InCrBr3 in P21/c / rev-vdW-DF2 (remark: doubtful: the gap is so narrow that the bands may be inverted) / electron effective mass: 1.08 m_e
FeNbO6Pb2 in P4/mmm, #123, +2.4% (001) biaxial strain, out-of-plane dimension fixed / CHGNet 0.3.0 (machine-learned potential) (remark: not the ground state) / energy relative to the unstrained cell: 15.96 meV/atom / mean in-plane stress, positive in tension: 7.382 GPa
GeSe2 in P-3m1 / DFT (LDA) / density of states within about 0.2 eV of the Fermi level: 0.314 states/eV per atom / mean Fermi velocity: 3.658 10⁵ m/s / shear modulus (Hill average): 16.74 GPa / Young's modulus (Hill average): 44.29 GPa / elastic constant C11: 113.1 GPa / elastic constant C12: 42.21 GPa [measured: GeSe2 (amorphous): shear modulus 10 GPa, Young's modulus 27.5 GPa]
14H-SiC in P3m1, +3% biaxial strain in the (0001) plane, other dimensions held / DFT-PBE / hole mass (harmonic mean over directions): 0.501 m_e / mean in-plane stress, positive in tension: 15.37 GPa [measured: unstrained SiC (4H, P63mc): hole mass 1 m_e (density-of-states)]
AlAs5Ga2In2 in R3m, #160, under biaxial strain of +3% in the (0001) plane / DFT-PBEsol / energy relative to the unstrained cell: 17.17 meV/atom / mean in-plane stress, positive in tension: 3.558 GPa
layered perovskite O4RuSr2 / DFT-PBE / magnetic moment: 0.05 μB/atom
BrCsIK in P4mm, #99, under biaxial strain of -1% in the (100) plane / WC / calculated smallest direct gap: 4.045 eV
Cs2Sn2Cl3Br3 in Pmm2 / DFT-PBEsol / formation energy: -1.43 eV/atom
InGa3Sb3As in Amm2 / MACE-MPA-0 (machine-learned potential) / elastic Debye temperature: 218.0 K
Sc3AlO6 in Cm / DFT-PBE / density: 3.439 g/cm³ / mean distance to the nearest neighbour: 1.922 Å / lattice constant a: 13.04 Å / lattice constant b: 3.216 Å / lattice constant c: 6.089 Å / β of the conventional cell: 102.8 °
GePbS6Si in P2, #3 / DFT (LDA) (remark: doubtful: it relaxed to a cell whose proportions differ from the given one's by over 8%) / volume: 29.9 Å³/atom
Fe3Sn in P63/mmc, #194 / optB86b-vdW / density of states within about 0.2 eV of the Fermi level: 0.645 states/eV per atom / spin polarisation near the Fermi level: -13.13 % / largest spin moment on one atom: 2.193 μB [measured: ordered moment 2.27 μB (single crystal, for Fe, 2 K, SQUID saturation magnetisation per Fe)]